Relaxed structures from a DFT study of Si on Zr's site in ZrO2 (P42/nmc)

They can include metastable forms and reference structures, such as a clean host or a free molecule. Learned potentials proposed many of the starting structures, and made any amorphous part.

A periodic cell (O40SiZr19, charge -2), relaxed in r2SCAN with forces of up to 0.20 eV/Å left:
60
Lattice="3.6008 7.2017 -5.2272 3.6008 7.2017 5.2272 7.2017 -3.6008 -5.2272" pbc="T T T"
O 9.821 2.853 -8.048
O 8.074 4.836 -7.384
Zr 9.869 4.535 -6.531
Zr 6.335 4.473 -6.402
O 6.205 6.352 -5.58
O 13.503 9.832 -5.457
O 6.311 2.704 -5.404
O 10.029 2.77 -5.443
O 9.827 6.31 -5.387
O 12.002 7.897 -5.088
O 7.88 8.246 -5.122
O 8.153 1.021 -4.953
O 4.401 4.411 -4.998
O 8.125 4.521 -4.845
Zr 8.191 -0.817 -3.997
Zr 4.469 2.597 -3.978
Zr 8.068 6.543 -3.972
Zr 11.663 9.664 -4.026
Zr 4.453 6.229 -3.94
Zr 8.346 9.851 -3.864
Zr 8.011 2.754 -3.789
Zr 11.425 6.394 -3.762
O 6.412 10.292 -3.175
O 6.319 5.922 -3.082
O 9.889 2.529 -2.867
O 6.446 -1.014 -2.801
O 6.182 2.793 -2.81
O 9.687 6.166 -2.681
O 10.034 10.06 -2.7
O 8.03 8.17 -2.467
O 4.589 0.869 -2.354
O 4.347 4.532 -2.363
O 11.701 8.048 -2.371
O 8.021 0.924 -2.347
O 8.25 11.851 -2.345
O 4.743 8.09 -2.201
O 8.094 4.202 -2.127
Zr 2.682 0.919 -1.474
Zr 6.219 4.589 -1.386
Zr 9.741 8.099 -1.351
Zr 6.341 11.602 -1.438
Zr 6.312 0.917 -1.185
Zr 2.633 4.608 -1.242
Zr 9.86 4.483 -1.142
Si 5.748 8.116 -0.896
O 6.5 9.546 -0.643
O 2.42 2.734 -0.524
O 6.248 6.585 -0.539
O 6.403 2.74 -0.222
O 10.002 6.322 -0.204
O 4.613 4.504 0.231
O 8.358 8.039 0.306
O 4.523 8.205 0.286
O 0.817 0.874 0.405
O 8.102 4.529 0.417
Zr 4.452 6.255 1.362
Zr 8.254 6.295 1.394
O 6.317 6.562 2.13
O 6.238 9.7 2.101
O 4.359 8.062 2.907

A periodic cell (O40SiZr19, charge -1, atomic moments summing to 0.7 μB), relaxed in r2SCAN with forces of up to 0.14 eV/Å left:
60
Lattice="3.6008 7.2017 -5.2272 3.6008 7.2017 5.2272 7.2017 -3.6008 -5.2272" pbc="T T T"
O 9.862 2.835 -8.053
O 8.089 4.733 -7.468
Zr 6.33 4.5 -6.484
Zr 9.845 4.549 -6.503
O 6.243 6.322 -5.562
O 13.487 9.88 -5.46
O 9.987 2.746 -5.442
O 6.317 2.761 -5.431
O 9.869 6.363 -5.397
O 11.994 7.943 -5.05
O 7.94 8.199 -5.063
O 8.092 0.993 -4.971
O 4.361 4.431 -4.995
O 8.178 4.534 -4.897
Zr 8.165 -0.829 -3.985
Zr 4.476 2.642 -3.956
Zr 11.687 9.737 -4.015
Zr 4.453 6.237 -3.934
Zr 8.041 6.475 -3.938
Zr 8.256 9.876 -3.86
Zr 8.04 2.752 -3.839
Zr 11.497 6.384 -3.768
O 6.298 5.935 -3.052
O 6.375 10.279 -3.131
O 9.884 2.551 -2.854
O 6.404 -0.996 -2.816
O 6.217 2.766 -2.823
O 9.988 10.021 -2.766
O 9.744 6.218 -2.733
O 8.125 8.166 -2.492
O 8.025 0.923 -2.358
O 4.373 4.489 -2.352
O 11.692 8.072 -2.375
O 4.549 0.86 -2.347
O 8.207 11.812 -2.343
O 8.103 4.279 -2.216
O 4.719 8.102 -2.172
Zr 2.671 0.915 -1.407
Zr 6.252 4.569 -1.355
Zr 6.317 11.61 -1.402
Zr 6.289 0.912 -1.29
Zr 2.639 4.597 -1.269
Zr 9.771 8.118 -1.286
Zr 9.859 4.487 -1.197
Si 5.719 8.111 -0.868
O 6.465 9.54 -0.6
O 2.498 2.744 -0.466
O 6.282 6.603 -0.511
O 6.372 2.667 -0.226
O 9.978 6.289 -0.214
O 4.631 4.52 0.241
O 8.01 4.547 0.332
O 8.4 8.07 0.342
O 4.504 8.168 0.318
O 0.886 0.877 0.39
Zr 4.448 6.241 1.376
Zr 8.206 6.3 1.363
O 6.305 6.477 2.191
O 6.252 9.719 2.153
O 4.386 8.071 2.919

A periodic cell (O96SiZr47, charge -2), relaxed in r2SCAN:
144
Lattice="0 -7.2017 10.4544 7.2017 -10.8025 0 7.2017 10.8025 0" pbc="T T T"
O 4.449 0.906 0.155
O 4.524 -6.292 0.3
O 8.086 -6.297 0.27
O 4.551 -2.673 0.308
O 8.096 -2.694 0.297
O 11.727 -2.712 0.313
O 8.222 0.91 0.301
O 11.692 0.903 0.288
O 4.522 4.476 0.258
O 8.102 4.496 0.283
O 8.076 8.093 0.289
O 0.906 0.892 0.374
Zr 8.148 -8.059 1.314
Zr 4.548 -4.47 1.334
Zr 8.131 -4.511 1.313
Zr 11.75 -4.545 1.299
Zr 0.958 -0.942 1.33
Zr 8.122 -0.878 1.311
Zr 11.724 -0.91 1.319
Zr 4.538 -0.816 1.334
Zr 4.553 2.645 1.328
Zr 8.119 2.69 1.311
Zr 11.729 2.713 1.326
Zr 8.118 6.293 1.331
O 9.955 -7.817 2.191
O 2.754 -1.189 2.226
O 9.942 -4.568 2.324
O 2.727 -4.491 2.334
O 9.914 -0.879 2.333
O 9.908 2.719 2.333
O 6.322 6.361 2.348
O 6.346 -8.241 2.373
O 6.348 -4.503 2.372
O 6.338 -1 2.374
O 13.548 -0.767 2.366
O 6.342 2.741 2.362
O 4.586 0.881 2.722
O 4.561 -6.34 2.884
O 8.074 -6.321 2.898
O 0.886 -2.684 2.922
O 8.179 -2.749 2.886
O 11.744 -2.635 2.906
O 8.075 0.881 2.899
O 11.664 0.904 2.913
O 4.61 4.542 2.886
O 8.115 4.55 2.878
O 4.564 -2.798 2.953
O 8.333 -9.895 3.104
Zr 6.217 -9.91 3.924
Zr 9.968 -6.401 3.854
Zr 2.722 -6.275 3.915
Zr 6.393 -2.717 3.892
Zr 2.74 -2.609 3.903
Zr 6.213 0.873 3.921
Zr 9.841 0.877 3.939
Zr 6.357 4.478 3.935
Zr 6.319 -6.293 3.992
Zr 9.957 -2.749 3.956
Zr 13.515 -2.704 3.958
Si 9.303 -9.882 4.431
O 10.061 -8.467 4.738
O 2.717 -0.563 4.805
O 2.658 -4.459 4.901
O 10.121 -4.527 4.885
O 6.45 2.695 4.934
O 9.901 2.683 4.929
O 6.368 -11.685 4.987
O 6.318 -8.1 5.006
O 6.282 -4.487 5.008
O 13.561 -4.505 4.967
O 6.4 -0.974 4.961
O 9.96 -0.931 4.965
O 8.463 -6.363 5.419
O 4.348 -6.258 5.413
O 4.565 -9.889 5.516
O 11.692 -6.407 5.489
O 8.171 -2.801 5.502
O 11.778 -2.696 5.542
O 0.994 -2.633 5.52
O 4.365 -2.628 5.521
O 8.193 0.841 5.54
O 8.166 4.503 5.532
O 8.093 -9.837 5.597
O 4.86 0.878 5.613
Zr 4.515 -7.998 6.494
Zr 0.899 -4.485 6.513
Zr 4.5 -4.492 6.51
Zr 11.65 -4.545 6.526
Zr 8.088 -1.001 6.518
Zr 8.102 2.651 6.521
Zr 8.015 -11.72 6.643
Zr 11.692 -8.164 6.557
Zr 7.982 -4.67 6.559
Zr 4.537 -0.875 6.577
Zr 11.658 -0.881 6.558
Zr 7.889 -7.919 6.654
O 9.887 -11.67 7.508
O 9.862 -8.102 7.505
O 9.866 -4.575 7.545
O 2.693 -4.436 7.533
O 6.247 -11.756 7.615
O 2.721 -8.096 7.55
O 13.501 -4.484 7.561
O 6.323 -0.891 7.598
O 9.87 -0.935 7.572
O 6.302 2.703 7.579
O 6.169 -8.259 7.744
O 6.238 -4.345 7.666
O 4.447 -6.246 8.023
O 8.079 -13.453 8.126
O 0.887 -6.277 8.142
O 11.717 -6.301 8.121
O 8.098 -2.682 8.137
O 11.66 -2.749 8.136
O 4.487 -2.617 8.137
O 8.096 0.935 8.136
O 4.455 -10.036 8.165
O 8.045 -9.95 8.169
O 8.085 -6.317 8.163
O 4.478 0.901 8.156
Zr 9.849 -9.897 9.135
Zr 2.673 -6.312 9.134
Zr 6.213 -6.289 9.069
Zr 2.699 -2.702 9.132
Zr 6.257 -13.509 9.164
Zr 2.681 -9.908 9.15
Zr 6.239 -9.877 9.236
Zr 9.93 -6.284 9.17
Zr 13.499 -6.302 9.163
Zr 6.291 -2.724 9.178
Zr 9.874 -2.685 9.152
Zr 6.296 0.899 9.173
O 2.639 -4.504 10.114
O 6.295 -15.309 10.2
O 6.299 -11.72 10.22
O 9.895 -11.701 10.163
O 2.66 -8.101 10.15
O 9.934 -8.118 10.162
O 13.491 -8.099 10.194
O 6.332 -8.034 10.247
O 6.327 -4.547 10.222
O 9.946 -4.478 10.175
O 6.301 -0.901 10.201
O 9.907 -0.893 10.197

A periodic cell (O96SiZr47, charge -1, atomic moments summing to 0.7 μB), relaxed in r2SCAN:
144
Lattice="0 -7.2017 10.4544 7.2017 -10.8025 0 7.2017 10.8025 0" pbc="T T T"
O 4.459 0.924 0.169
O 4.49 4.489 0.238
O 4.51 -6.284 0.287
O 8.065 -6.284 0.256
O 4.518 -2.659 0.266
O 8.088 -2.684 0.275
O 11.704 -2.704 0.295
O 8.148 0.917 0.265
O 11.682 0.903 0.271
O 8.103 4.51 0.261
O 8.074 8.101 0.27
O 0.876 0.904 0.362
Zr 8.136 -8.048 1.301
Zr 8.122 -4.491 1.297
Zr 11.736 -4.537 1.286
Zr 4.525 -4.445 1.301
Zr 0.946 -0.928 1.315
Zr 8.112 -0.873 1.294
Zr 11.722 -0.9 1.311
Zr 4.522 -0.813 1.325
Zr 4.528 2.67 1.329
Zr 8.115 2.704 1.294
Zr 11.712 2.711 1.304
Zr 8.117 6.303 1.316
O 9.935 -7.811 2.196
O 2.74 -1.188 2.215
O 9.93 -4.558 2.316
O 2.715 -4.465 2.331
O 6.325 -4.512 2.34
O 9.9 -0.877 2.317
O 9.896 2.69 2.322
O 6.333 2.751 2.343
O 6.316 6.345 2.33
O 6.329 -8.218 2.359
O 6.325 -0.985 2.354
O 13.541 -0.767 2.358
O 4.56 0.892 2.728
O 4.525 -6.341 2.871
O 8.063 -6.311 2.886
O 4.559 -2.788 2.92
O 0.874 -2.687 2.906
O 8.161 -2.748 2.864
O 11.736 -2.64 2.889
O 8.064 0.885 2.872
O 11.664 0.901 2.898
O 4.593 4.543 2.873
O 8.132 4.545 2.872
O 8.324 -9.891 3.083
Zr 9.944 -6.386 3.85
Zr 6.218 -9.895 3.92
Zr 2.72 -6.274 3.932
Zr 6.287 -6.295 3.919
Zr 6.377 -2.716 3.885
Zr 9.941 -2.738 3.93
Zr 13.509 -2.701 3.939
Zr 2.736 -2.611 3.876
Zr 6.198 0.881 3.893
Zr 9.833 0.885 3.901
Zr 6.351 4.487 3.905
Si 9.294 -9.887 4.409
O 10.015 -8.458 4.756
O 2.715 -0.563 4.79
O 2.716 -4.468 4.907
O 10.073 -4.507 4.89
O 6.386 -0.959 4.941
O 9.959 -0.92 4.947
O 6.43 2.714 4.925
O 9.927 2.687 4.927
O 6.356 -11.696 4.973
O 6.333 -8.066 4.991
O 6.296 -4.513 4.98
O 13.55 -4.507 4.957
O 8.442 -6.351 5.429
O 4.575 -9.896 5.491
O 11.666 -6.393 5.47
O 4.442 -6.279 5.471
O 8.156 -2.764 5.477
O 11.767 -2.7 5.521
O 1.002 -2.647 5.506
O 4.375 -2.615 5.487
O 8.19 0.864 5.516
O 8.172 4.513 5.516
O 8.071 -9.863 5.571
O 4.851 0.891 5.596
Zr 4.454 -8.073 6.504
Zr 11.702 -8.149 6.54
Zr 8.039 -4.606 6.531
Zr 0.875 -4.487 6.516
Zr 4.456 -4.456 6.5
Zr 11.655 -4.546 6.51
Zr 8.081 -0.961 6.499
Zr 11.651 -0.902 6.536
Zr 8.072 2.667 6.507
Zr 8.009 -11.736 6.624
Zr 7.952 -7.955 6.631
Zr 4.526 -0.86 6.551
O 9.878 -11.671 7.498
O 2.685 -8.078 7.543
O 9.884 -8.088 7.511
O 9.883 -4.563 7.549
O 2.673 -4.443 7.536
O 6.236 -11.712 7.604
O 13.489 -4.466 7.553
O 6.244 -4.427 7.594
O 6.311 -0.91 7.579
O 9.867 -0.918 7.562
O 6.295 2.708 7.575
O 6.184 -8.15 7.667
O 4.462 -6.246 8.047
O 8.065 -13.441 8.113
O 4.442 -9.938 8.108
O 8.043 -9.906 8.142
O 0.872 -6.265 8.133
O 8.065 -6.308 8.128
O 11.714 -6.291 8.108
O 4.477 -2.658 8.1
O 8.09 -2.715 8.103
O 11.658 -2.716 8.117
O 4.473 0.896 8.139
O 8.08 0.928 8.116
Zr 2.665 -9.889 9.143
Zr 9.848 -9.888 9.131
Zr 2.679 -6.29 9.118
Zr 6.221 -6.273 9.127
Zr 9.915 -6.284 9.141
Zr 2.687 -2.696 9.129
Zr 6.284 -2.711 9.135
Zr 9.871 -2.682 9.143
Zr 6.247 -13.494 9.159
Zr 6.233 -9.863 9.184
Zr 13.492 -6.296 9.167
Zr 6.283 0.902 9.159
O 9.873 -11.693 10.148
O 2.65 -8.078 10.139
O 2.624 -4.497 10.12
O 6.275 -15.295 10.188
O 6.277 -11.687 10.191
O 9.904 -8.102 10.153
O 13.479 -8.101 10.191
O 6.303 -8.043 10.216
O 6.309 -4.509 10.195
O 9.923 -4.483 10.165
O 6.288 -0.905 10.176
O 9.901 -0.883 10.178

A periodic cell (O40SiZr19, charge -1, net moment 1 μB), relaxed in HSE06 with forces of up to 0.10 eV/Å left:
60
Lattice="3.6008 7.2017 -5.2272 3.6008 7.2017 5.2272 7.2017 -3.6008 -5.2272" pbc="T T T"
O 9.862 2.826 -8.061
O 8.09 4.737 -7.455
Zr 6.329 4.494 -6.488
Zr 9.839 4.55 -6.506
O 6.241 6.318 -5.573
O 9.993 2.748 -5.455
O 13.493 9.886 -5.475
O 6.318 2.755 -5.447
O 9.874 6.369 -5.405
O 8.107 0.996 -4.961
O 4.352 4.422 -4.986
O 12.022 7.94 -5.049
O 7.945 8.189 -5.048
O 8.174 4.531 -4.889
Zr 8.166 -0.823 -3.991
Zr 4.478 2.633 -3.957
Zr 11.676 9.735 -4.022
Zr 4.442 6.229 -3.937
Zr 8.042 6.465 -3.937
Zr 8.247 9.874 -3.861
Zr 8.038 2.753 -3.838
Zr 11.509 6.401 -3.772
O 6.296 5.936 -3.061
O 6.374 10.282 -3.131
O 9.879 2.553 -2.866
O 6.404 -0.999 -2.827
O 6.218 2.769 -2.836
O 9.754 6.216 -2.754
O 9.976 10.038 -2.78
O 8.171 8.16 -2.514
O 11.694 8.071 -2.37
O 4.547 0.858 -2.338
O 8.022 0.924 -2.349
O 4.377 4.494 -2.335
O 8.198 11.821 -2.33
O 8.099 4.284 -2.213
O 4.693 8.106 -2.149
Zr 2.672 0.914 -1.404
Zr 6.251 4.571 -1.36
Zr 6.311 11.615 -1.406
Zr 6.287 0.909 -1.295
Zr 2.644 4.6 -1.267
Zr 9.771 8.115 -1.287
Zr 9.857 4.489 -1.201
Si 5.692 8.111 -0.852
O 6.451 9.529 -0.6
O 2.507 2.745 -0.468
O 6.261 6.608 -0.516
O 6.364 2.66 -0.239
O 9.982 6.287 -0.227
O 4.647 4.523 0.259
O 8 4.559 0.327
O 4.492 8.172 0.337
O 0.892 0.877 0.411
O 8.417 8.066 0.353
Zr 4.447 6.242 1.383
Zr 8.207 6.297 1.368
O 6.305 6.477 2.188
O 6.258 9.719 2.155
O 4.392 8.066 2.938

A periodic cell (O40SiZr19, charge -2), relaxed in HSE06 with forces of up to 0.15 eV/Å left:
60
Lattice="3.6008 7.2017 -5.2272 3.6008 7.2017 5.2272 7.2017 -3.6008 -5.2272" pbc="T T T"
O 9.817 2.84 -8.061
O 8.075 4.84 -7.371
Zr 9.861 4.532 -6.538
Zr 6.329 4.471 -6.41
O 6.197 6.345 -5.594
O 10.032 2.772 -5.457
O 13.505 9.838 -5.476
O 6.309 2.704 -5.421
O 9.833 6.303 -5.39
O 12.024 7.899 -5.087
O 7.873 8.236 -5.109
O 4.39 4.403 -4.994
O 8.165 1.026 -4.945
O 8.115 4.519 -4.837
Zr 8.192 -0.811 -4.004
Zr 4.473 2.591 -3.978
Zr 8.078 6.536 -3.971
Zr 11.653 9.662 -4.037
Zr 4.443 6.223 -3.949
Zr 8.352 9.846 -3.869
Zr 8.009 2.757 -3.787
Zr 11.431 6.408 -3.766
O 6.41 10.287 -3.178
O 6.315 5.934 -3.092
O 9.884 2.527 -2.879
O 6.448 -1.026 -2.812
O 6.183 2.805 -2.823
O 9.699 6.168 -2.694
O 10.035 10.071 -2.716
O 8.097 8.17 -2.49
O 4.349 4.541 -2.351
O 11.701 8.05 -2.372
O 4.594 0.864 -2.339
O 8.015 0.925 -2.338
O 8.238 11.847 -2.334
O 4.715 8.089 -2.176
O 8.091 4.212 -2.124
Zr 2.684 0.917 -1.473
Zr 6.217 4.598 -1.399
Zr 6.332 11.601 -1.446
Zr 9.75 8.099 -1.339
Zr 6.312 0.913 -1.168
Zr 2.637 4.612 -1.24
Zr 9.859 4.489 -1.141
Si 5.713 8.113 -0.876
O 6.482 9.529 -0.647
O 2.417 2.739 -0.533
O 6.235 6.592 -0.545
O 6.397 2.746 -0.232
O 10.009 6.323 -0.214
O 4.627 4.512 0.241
O 8.381 8.038 0.324
O 4.51 8.2 0.309
O 0.818 0.873 0.425
O 8.105 4.543 0.417
Zr 4.452 6.252 1.37
Zr 8.256 6.296 1.406
O 6.315 6.555 2.133
O 6.246 9.694 2.101
O 4.364 8.059 2.926

A periodic cell (O40SiZr19, charge -1, net moment 1 μB), relaxed in DD-RSH-CAM with forces of up to 0.24 eV/Å left:
60
Lattice="3.6008 7.2017 -5.2272 3.6008 7.2017 5.2272 7.2017 -3.6008 -5.2272" pbc="T T T"
O 9.863 2.815 -8.068
O 8.092 4.745 -7.453
Zr 6.327 4.494 -6.497
Zr 9.839 4.551 -6.506
O 6.242 6.313 -5.584
O 9.996 2.744 -5.467
O 6.318 2.756 -5.463
O 13.502 9.895 -5.486
O 9.88 6.377 -5.42
O 8.117 0.998 -4.951
O 4.346 4.414 -4.975
O 12.029 7.939 -5.036
O 7.947 8.181 -5.044
O 8.178 4.532 -4.888
Zr 8.171 -0.823 -3.993
Zr 4.477 2.627 -3.96
Zr 11.677 9.74 -4.027
Zr 4.436 6.223 -3.939
Zr 8.047 6.456 -3.937
Zr 8.248 9.87 -3.869
Zr 8.037 2.761 -3.837
Zr 11.521 6.401 -3.771
O 6.297 5.949 -3.065
O 6.379 10.272 -3.126
O 9.873 2.553 -2.876
O 6.213 2.774 -2.854
O 6.402 -0.994 -2.843
O 9.766 6.206 -2.775
O 9.977 10.06 -2.8
O 8.208 8.162 -2.522
O 11.689 8.066 -2.364
O 4.547 0.858 -2.338
O 8.018 0.925 -2.344
O 4.377 4.501 -2.321
O 8.194 11.827 -2.318
O 8.101 4.293 -2.214
O 4.67 8.111 -2.115
Zr 2.674 0.912 -1.402
Zr 6.252 4.579 -1.367
Zr 6.304 11.616 -1.403
Zr 6.281 0.912 -1.306
Zr 2.638 4.602 -1.273
Zr 9.78 8.112 -1.277
Zr 9.857 4.492 -1.208
Si 5.654 8.108 -0.819
O 6.426 9.511 -0.591
O 2.51 2.747 -0.468
O 6.232 6.616 -0.517
O 6.366 2.658 -0.258
O 9.996 6.287 -0.24
O 4.654 4.522 0.269
O 7.999 4.569 0.325
O 0.899 0.875 0.433
O 8.422 8.064 0.358
O 4.477 8.167 0.366
Zr 4.449 6.233 1.389
Zr 8.209 6.295 1.368
O 6.31 6.473 2.183
O 6.261 9.717 2.156
O 4.398 8.052 2.959

A periodic cell (O40SiZr19, charge -2), relaxed in DD-RSH-CAM with forces of up to 0.23 eV/Å left:
60
Lattice="3.6008 7.2017 -5.2272 3.6008 7.2017 5.2272 7.2017 -3.6008 -5.2272" pbc="T T T"
O 9.817 2.829 -8.074
O 8.075 4.837 -7.375
Zr 9.856 4.532 -6.542
Zr 6.326 4.476 -6.425
O 6.189 6.339 -5.605
O 10.031 2.766 -5.472
O 13.517 9.845 -5.49
O 6.303 2.708 -5.439
O 9.839 6.298 -5.4
O 12.036 7.904 -5.083
O 7.878 8.221 -5.097
O 4.384 4.39 -4.987
O 8.167 1.031 -4.939
O 8.111 4.518 -4.835
Zr 8.2 -0.808 -4.004
Zr 4.471 2.583 -3.976
Zr 4.439 6.216 -3.958
Zr 8.085 6.522 -3.965
Zr 11.652 9.668 -4.045
Zr 8.359 9.843 -3.88
Zr 8.006 2.765 -3.782
Zr 11.44 6.415 -3.771
O 6.415 10.274 -3.174
O 6.314 5.952 -3.095
O 9.877 2.525 -2.892
O 6.449 -1.031 -2.828
O 6.177 2.823 -2.843
O 9.714 6.172 -2.709
O 10.037 10.081 -2.742
O 8.142 8.175 -2.497
O 11.695 8.053 -2.366
O 4.6 0.861 -2.332
O 8.008 0.928 -2.335
O 4.348 4.555 -2.341
O 8.232 11.847 -2.327
O 8.093 4.232 -2.129
O 4.688 8.09 -2.139
Zr 2.694 0.913 -1.475
Zr 6.323 11.6 -1.453
Zr 6.214 4.61 -1.408
Zr 9.759 8.1 -1.316
Zr 6.312 0.913 -1.162
Zr 2.628 4.612 -1.247
Zr 9.862 4.493 -1.147
Si 5.668 8.11 -0.84
O 6.455 9.506 -0.638
O 2.425 2.738 -0.529
O 6.213 6.603 -0.545
O 6.396 2.755 -0.251
O 10.025 6.324 -0.224
O 4.633 4.516 0.249
O 8.393 8.034 0.336
O 4.492 8.189 0.339
O 0.822 0.875 0.444
O 8.117 4.551 0.414
Zr 4.45 6.242 1.378
Zr 8.258 6.293 1.416
O 6.318 6.544 2.132
O 6.249 9.694 2.105
O 4.372 8.046 2.946
